First-principles data

| Crystal | Symmetry | Functional | Remark | top zone-centre optical mode [cm^-1] | experimental value |
|---|---|---|---|---|---|
| SnBa₃Te₄ | P4/mmm | r²SCAN+rVV10 | has imaginary modes; without LO-TO splitting | 135 | - |
| BiTeSe₃ | P2₁/m | r²SCAN+rVV10 | has imaginary modes; without LO-TO splitting | 240 | - |
| D03 GaFe₃ | Fm3̄m | DFT-r2SCAN | has imaginary modes; without LO-TO splitting | 290 | - |
| CuAu-ordered GaAlAs2 | P-4m2 | DFT-r2SCAN | without LO-TO splitting | 375 | - |
| Ba₂GeO₄ | Pnma | DFT-r2SCAN | without LO-TO splitting | 722 | - |
| trigonal DyH₃ | - | DFT-r2SCAN | has imaginary modes; without LO-TO splitting | 1401 | - |
| LiMnSO₅H | P2₁/c | r²SCAN+U | without LO-TO splitting | 3589 | - |
| Er2OS2 | P21/c | DFT-r2SCAN | without LO-TO splitting | 539 | - |
| ferroelectric orthorhombic HfO₂ | - | DFT-r2SCAN | without LO-TO splitting | 742 | HfO2 (P21/c): highest zone-centre phonon 773 cm⁻¹ (Raman scattering) |
| SiP2O7 | P63/m | DFT-r2SCAN | without LO-TO splitting | 1290 | SiP2O7 (cubic, Pa-3): highest zone-centre phonon 1234 cm⁻¹ (polycrystal, Ag mode, Raman spectroscopy) |
| Ca2InVO6 | P21/c | DFT-r2SCAN | without LO-TO splitting | 761 | - |
| NiSnF4 | C2 | r²SCAN+U+rVV10 | has imaginary modes; without LO-TO splitting | 530 | - |